Simulation summary

formula & symmetry & case & method & remark & result & measured \\
\hline
fcc Co(111) slab & - & 10.0 Å thick film & DFT (PBEsol) & - & surface energy 2.51 J/m^2 & Co (Fm-3m): mean surface energy 2.282 J/m² (high temperature, near melting point) \\
spodumene (AlLiO$_6$Si$_2$) & - & - & r2SCAN+D3(BJ) & - & volume per atom 9.6 Å3/atom & volume 9.72 Å³/atom (diffraction) \\
monoclinic O$_4$RuZn(001) slab & P2/c & 10.0 Å thick film & DFT (r2SCAN) & - & electron work function 6.24 eV & - \\
orthorhombic AlIrNiY$_2$ & Imm2 & neutral missing Y atom, 30-atom simulation cell & HISS & - & DOS within ~0.4 eV of E$_F$ 0.466 states/eV per atom & - \\
LaYZn2In2(11-20) surface & P-3m1 & film 7.0 angstroms in thickness & hybrid DFT (HSE06) & doubtful: it includes the strain energy of another functional's geometry & surface energy 1.17 J/m^2 & - \\
GeSc2Te4 & R3m & - & revTPSS & - & DOS within ~0.4 eV of E$_F$ 0.219 states/eV per atom & - \\
AlInSc$_4$ & - & (11-20) film, thickness ≈ 7 Å, Ga substituted for the outermost Al & vdW-DF3-opt2 & - & electron work function 3.99 eV & - \\
bcc Sr(111) slab & - & 10.8 Å thick film & WC & - & electron work function 0.98 eV & Sr (Fm-3m): work function 2.74 eV (approximate, photoelectric threshold) \\
trirutile Bi$_2$MgO$_6$ & - & Te at the Bi position, substituted fraction x = 1/8 & hybrid DFT (HSE06) & doubtful: it includes the strain energy of another functional's geometry & substitutional energy -1.30 eV & - \\
orthorhombic Cd$_3$Mg$_2$SSe$_4$ & Imm2 & neutral missing Cd atom (next to 1 S and 3 Se), 30-atom simulation cell & DFT (r2SCAN) & - & mean radial shift ⟨Δr⟩ of the defect's first neighbours (negative if inward) -0.069 Å; greatest distance moved by any host atom 0.126 Å & - \\
La3AlO & Pm-3m & N substituting for O, 1 in 8 & DFT (PBEsol) & - & DOS within ~0.4 eV of E$_F$ 0.646 states/eV per atom & - \\
orthorhombic Cs$_2$PdTe$_2$ & Immm & - & DFT (PBEsol) & - & formation energy -0.83 eV atom⁻¹ & - \\